DFT results

compound & space group & case & theory & remark & result & experiment \\
\hline
rhombohedral perovskite lanthanum aluminium oxide & - & at p = 9 GPa & BLYP & - & calculated smallest valence-to-conduction band gap at the same k-point 4.176 eV & LaAlO3 (R-3c) at ambient pressure: band gap 5.6 eV (single crystal, optical measurement) \\
Ga₂NP & Cm & - & DFT-LDA & doubtful: it includes the strain energy of another functional's geometry & formation enthalpy -0.38 eV per atom & - \\
hexagonal close-packed elemental magnesium & - & at p = 8 GPa & DFT (r2SCAN) & doubtful & mean Fermi velocity ⟨v_F⟩ 9.022 10⁵ m/s & - \\
TiTa & Cmmm & +3% uniaxial strain along [100] & MACE-MPA-0 (machine-learned potential) & - & volume 17.7 Å3/atom & - \\